First-principles data

When Fe (Fd-3m) is calculated with DFT-PBE, the atomic volume is 12.1 Å³/atom. In the lab, Fe (Im-3m) shows a volume of 11.70 Å³/atom (8 K, diffraction).

We ran DFT-PBE on cubic ordered Al₀.₇₅Ga₀.₂₅N (Pm-3m) and found that its atomic volume is 8.8 Å³/atom.